Simulation summary

Q: What does DFT-PBE give for Cu6 Ga1 Ge1 (#25)?
A: The density of electronic states g(E) within roughly 0.2 eV on either side of the Fermi level is 0.277 states/eV per atom.

Task: estimate the DFT-PBEsol result for TiVO4 (P-421m) (+1.5% biaxial strain in the (001) plane).
Answer: magnetization M 0.2 μ_B/atom

Task: estimate the DFT-PBEsol result for cesium tungsten iodide (Cs2WI6) (#225).
Answer: formation enthalpy -0.9 eV atom⁻¹

Q: What does DFT-PBE give for cadmium magnesium zinc oxide (CdMg2ZnO4) (#6) (strained +3.38% in shear between [010] and [001])?
A: The calculated Eg^dir is 1.506 eV.

Task: estimate the DFT-PBEsol result for MnSeTe (P21/c) (-2.4% uniaxial strain along [001]) (remark: doubtful).
Answer: energy relative to the unstrained structure 6.583 meV atom⁻¹

Q: What does PET-OMat-S (machine-learned potential) give for intermetallic Ag3Ni3Sn2 (#25)?
A: The GH is 32.33 GPa and the Hill-averaged Young's modulus is 88.34 GPa.

Q: What does MACE-MPA-0 (machine-learned potential) give for beta-elemental tantalum (#136)?
A: The average volume per atom is 19 Å3/atom.
When Ta (P-421m) is measured, the volume is 18.44 Å³/atom (295 K, diffraction).

Task: estimate the DFT-PBEsol result for a two-dimensional crystal of Bi2 Br1 Cl4 I1 (in-plane εxx = εyy = +1%) (remark: doubtful).
Answer: electron affinity (EA) 4.3 eV

Q: What does DFT-PBEsol give for cubic strontium titanium trioxide (#221) (at a pressure of 4.5 GPa)?
A: The Poisson's ratio νH in the Hill approximation is 0.247, the polycrystalline longitudinal sound velocity is 8.400 km s⁻¹, the vt (polycrystal) is 4.872 km s⁻¹ and the Debye temperature from elastic wave velocities is 712.6 K.
In experiments on SrTiO3 (Pm-3m) at ambient pressure, the Poisson's ratio is 0.23 and the Debye temperature is 490 K. In experiments on SrTiO3 (perovskite structure, Pm-3m) at ambient pressure, the longitudinal speed of sound is 8.03 km/s (polycrystal). In experiments on SrTiO3 (perovskite, Pm-3m), the transverse speed of sound is 4.77 km/s (isotropic aggregate).

Task: estimate the WC result for intermetallic Au4GaSn (#146).
Answer: calculated VBM–CBM gap 0.0 eV

Task: estimate the mBJ result for orthorhombic ZnSiN2 (Pna21) (+1.5% uniaxial strain along [100]).
Answer: directionally averaged hole effective mass (harmonic mean) 1.394 m0

Q: What does GFN1-xTB (tight binding) give for WS3 (tungsten(VI) sulfide) (#221) (ε_biax = +1.2% in the (111) plane)?
A: The average volume per atom is 26 Å3/atom.

Task: estimate the DFT-PBEsol result for silver tantalum niobium oxide (Ag2TaNbO6) (#146) (ε_biax = +4.5% in the (0001) plane) (remark: doubtful).
Answer: average electron effective mass 0.75 m0

Task: estimate the DFT (LDA) result for Ge2 Hf1 O8 Zr1 (#119).
Answer: calculated VBM–CBM gap 4.1 eV

Task: estimate the DFT-PBEsol result for ordered In0.5Al0.5N (#156).
Answer: Debye temperature from elastic wave velocities 528.7 K

Q: What does DFT-r2SCAN give for cuprite (red copper oxide) (ε_biax = +3% in the (111) plane) (remark: doubtful: it includes the strain energy of another functional's geometry)?
A: The energy relative to the unstrained structure is 6.980 meV atom⁻¹.

Task: estimate the HSE06@PBE result for Cs2KInI6 (Fm-3m) (-2.4% biaxial strain in the (001) plane).
Answer: calculated Eg^dir 2.150 eV

Q: What does r2SCAN+D3(BJ)-ATM give for Ga3 In1 Se3 Te1 (#156) (strained +1.2% in shear between [1-100] and [11-20])?
A: The average electron effective mass is 0.14 m0.

Task: estimate the DFT-r2SCAN result for Cd1 Ge1 O6 Si1 Zn1 (#146) (uniaxial [0001] strain of +2%).
Answer: energy relative to the unstrained structure 1.972 meV atom⁻¹ and uniaxial stress (tension positive) 3.200 GPa

Q: What does DFT-PBEsol give for intermetallic Nb3Ta3PtAl (#146) (ε_biax = +0.75% in the (0001) plane)?
A: The density of electronic states g(E) within roughly 0.2 eV on either side of the Fermi level is 1.333 states/eV per atom, the energy relative to the unstrained structure is 1.569 meV atom⁻¹ and the average of the two in-plane principal stresses (tension taken as positive) is 2.181 GPa.

Q: What does DFT-r2SCAN give for Cd4SeTe3 (Pmm2) (-4.5% biaxial strain in the (100) plane, other dimensions held)?
A: The avg. NN distance rNN is 2.672 angstrom, the shortest Te–neighbor distance in the first coordination shell is 2.736 angstrom and the longest center-to-vertex distance in the Te coordination polyhedron is 2.755 angstrom.

Task: estimate the SevenNet-0 (machine-learned potential) result for potassium vanadium niobium oxide (K2VNbO6) (#225).
Answer: elastic constant C11 119.3 GPa, elastic constant C12 189.8 GPa and elastic constant C44 80.41 GPa

Task: estimate the TPSS result for Ge1 Mg2 O6 Si1 (#9) (uniaxial [010] strain of +1.2%).
Answer: calculated VBM–CBM gap 3.9 eV

Q: What does DFT-PBEsol give for C1 Cr1 Nb1 Si1 (#160) (ε_biax = -0.8% in the (0001) plane)?
A: The density of electronic states g(E) within roughly 0.2 eV on either side of the Fermi level is 0.930 states/eV per atom, the average electron speed at the Fermi level is 2.647 10⁵ m/s, the degree of spin polarisation around EF is -9.02 %, the largest atomic spin magnetic moment is 0.227 Bohr magnetons, the energy relative to the unstrained structure is 1.530 meV atom⁻¹ and the average of the two in-plane principal stresses (tension taken as positive) is -2.344 GPa.